Simulation summary

tetragonal Pb₂GaVO₆ (lead gallium vanadium oxide) [No. 123] was studied in PET-MAD-S 1.6 (machine-learned potential), where its wavenumber of the lowest-lying optical phonon at the Brillouin zone centre (negative if imaginary) equals -408.4 1/cm.
trigonal Si₆CGe₅ [No. 156] (at 6 GPa) was studied in DFT (PBE), where its cell length a equals 3.759 Å, its lattice parameter c equals 18.53 Å, its ρ_calc equals 3.982 g/cc, its average nearest-neighbor distance equals 2.252 Å, its shortest center-to-vertex distance in the Si coordination polyhedron equals 1.890 Å and its maximum distance from Si to its first-shell neighbors equals 2.369 Å.
CuV2O6 [P-1] (-1.5% biaxial strain in the (010) plane) was studied in DFT (PBEsol), where its maximum distance from V to its first-shell neighbors equals 2.011 Å.
MgAg6Zn [P4/mmm] was studied in DFT (LDA), where its computed band-gap energy equals 0.0 eV.
Within AM05, hexagonal Ga₃N₂P [No. 186] (at 1.5 GPa) is found to have an average DOS within approximately ±0.4 eV of the Fermi level of 0.063 states/eV per atom.
orthorhombic AgCuAs₂S₂ [No. 31] (+1% biaxial strain in the (001) plane) was studied in DFT (LDA), where its average DOS within approximately ±0.4 eV of the Fermi level equals 0.095 states/eV per atom.
hexagonal lithium phosphide [No. 194] (+0.5% biaxial strain in the (11-20) plane) was studied in DFT (PBE) (remark: without LO-TO splitting), where its top zone-centre optical mode equals 476 1/cm.
Within DFT (PBE), trigonal Ga₂AlAs₃ (gallium aluminum arsenide) [No. 156] (-1.5% biaxial strain in the (0001) plane) is found to have a computed minimum direct energy gap of 0.863 eV.
tetragonal CsKSn₂Br₆ (cesium potassium tin bromide) [No. 123] was studied in SevenNet-l3i5 (machine-learned potential), where its wavenumber of the lowest-lying optical phonon at the Brillouin zone centre (negative if imaginary) equals -36.54 1/cm.
C15 ScAl₂ was studied in WC, where its average DOS within approximately ±0.2 eV of the Fermi level equals 0.636 states/eV per atom.
Within RPBE, orthorhombic indium(III) oxide [No. 62] is found to have a computed minimum direct energy gap of 0.506 eV. In the lab, In2O3 (cubic bixbyite, Ia-3) shows an optical gap of 3.75 eV.
H₄NF Ih (-1% biaxial strain in the (0001) plane) was studied in DFT (LDA), where its static relative permittivity equals 4.
orthorhombic Ru₂ClBr₅ [No. 38] was studied in PBE+D3(BJ), where its average DOS within approximately ±0.2 eV of the Fermi level equals 0.729 states/eV per atom.
Within PET-OMAD-S (machine-learned potential), Mg5Ag [R32] is found to have a ΔHf of -0.1 eV per atom.
Within PBE+U, tetragonal SrCo₂B₂O₆ [No. 121] is found to have a magnetization M of 0.0 μB per atom.
Within DFT (r2SCAN), tetragonal Nb₄CN₂ [No. 139] (+1.5% biaxial strain in the (001) plane) is found to have an average DOS within approximately ±0.2 eV of the Fermi level of 0.449 states/eV per atom, a strain energy Es of 10.24 meV atom⁻¹ and an average in-plane stress (tensile positive) of 8.710 GPa.
orthorhombic Zr-Hf-Cu compound ZrHfCu₂ [No. 51] was studied in DFT (PBE), where its density of states at the Fermi energy equals 0.901 states/eV per atom.
monoclinic Sc₄YN₅ (scandium yttrium nitride) [No. 12] was studied in PET-MAD-S 1.6 (machine-learned potential), where its cell volume per atom equals 12 A^3/atom.
Within DFT (PBE), Al5As4Sb [R3m] (+1.6% uniaxial strain along [0001]) is found to have a computed band-gap energy of 0.6 eV.
monoclinic zinc metagermanate [No. 15] (+1.2% uniaxial strain along [001]) was studied in DFT (PBE), where its me* equals 0.29 m₀.
rhombohedral Mg-Hf-Bi compound MgHfBi₂ [No. 166] was studied in PET-OMAD-S (machine-learned potential), where its cell volume per atom equals 27 A^3/atom.
Within DFT (PBE), tetragonal Ga₂PAs [No. 115] (on the lattice of In2PAs) (remark: doubtful) is found to have a GH of 28.66 GPa, a Hill Young's modulus EH of 55.81 GPa, a C11 of 57.66 GPa, a C12 of -4.69 GPa, a C13 of -0.04 GPa and a C33 of 53.22 GPa.
magnesium metagermanate ilmenite was studied in DFT (PBEsol), where its static relative permittivity equals 11. As measured, MgGeO3 (Pbca) has a static permittivity of 6.8 (polycrystal, microwave dielectric measurement).
Within PBE+U, monoclinic Mn₃AgO₆ (manganese silver oxide) [No. 9] is found to have a ΔHf of -1.6 eV per atom.
rhombohedral Zn₂ZrTiO₆ (zinc zirconium titanium oxide) [No. 146] was studied in SevenNet-l3i5 (machine-learned potential), where its cell volume per atom equals 11 A^3/atom.
Within MACE-MPA-0 (machine-learned potential), trigonal HgZn₃S₂Se₂ [No. 156] is found to have a cell volume per atom of 24 A^3/atom.
spinel cadmium indate (-1.5% biaxial strain in the (001) plane) was studied in DFT (PBEsol), where its cell volume per atom equals 14 A^3/atom. In the lab, unstrained CdIn2O4 (Fd-3m) shows a volume of 13.75 Å³/atom (diffraction).
Within PBE+D3, rhombohedral Cu₂AsBr [No. 160] is found to have an elastic-constant Debye temperature TD of 154.8 K.
NaSrSn2O6 [Cmmm] (on the lattice of NaSrNb2O6) was studied in DFT (r2SCAN), where its average nearest-neighbor distance equals 2.123 Å and its mean distance between the tin site and the 6 closest atoms equals 2.020 Å.
tetragonal Ga₄AlAs₅ (gallium aluminum arsenide) [No. 119] was studied in DFT (PBE), where its harmonic mean of the directional hole effective masses equals 0.077 m₀, its GH equals 40.58 GPa, its Hill Young's modulus EH equals 99.98 GPa, its Poisson's ratio (Voigt–Reuss–Hill average) equals 0.232 and its empirically predicted hardness HV equals 6.128 GPa.
Within DFT (PBE), orthorhombic Al₃P₂As [No. 25] (+3.6% shear strain between [001] and [100]) is found to have a harmonic mean of the directional hole effective masses of 0.317 m₀, a strain energy Es of 5.034 meV atom⁻¹ and a τ_shear of 2.065 GPa.
Within DFT (PBE), orthorhombic Mn-Fe-Co-Ni compound MnFe₂Co₂Ni₇ [No. 47] (-3% biaxial strain in the (001) plane, other dimensions held) is found to have a magnetization M of 1.3 μB per atom.